Compound & Symmetry & Case & experiment & Method & Result \\
\hline
K$_{2}$Na$_{2}$Te$_{4}$Ti & C222, orthorhombic & -1% (100) biaxial strain & - & HISS & calculated energy gap 2.39 eV \\
BeCd$_{3}$S$_{2}$Te$_{2}$ & Cm, monoclinic & - & - & HSE06 & calculated lowest direct bandgap 1.627 eV \\
BrClFr & C2/m, monoclinic & P = 3 GPa & - & AK13 & one-third of the trace of the high-frequency dielectric tensor 3.323; long-wavelength refractive index n$_{∞}$ averaged over polarisation directions 1.823 \\
CdPb$_{5}$S$_{6}$ & P-3m1, trigonal & - & - & HSE06 & calculated lowest direct bandgap 1.027 eV; hole effective mass (harmonic mean over directions) 0.218 mₑ \\
As$_{2}$YZr & C2/m, monoclinic & - & - & HSE06 & volume per atom 22.0 Å³ per atom \\
ε-NTa & P-62m, hexagonal & P = 6 GPa & NTa (P-62m) at ambient pressure: volume 11.34 Å³/atom (diffraction) & HISS & volume per atom 11.0 Å³ per atom \\
AgSnSr$_{2}$ & C2, monoclinic & - & - & r²SCAN & volume per atom 33.4 Å³ per atom \\
HgPb$_{3}$Se$_{2}$Te$_{2}$ & P3m1, trigonal & - & - & HSE06 & calculated energy gap 1.16 eV \\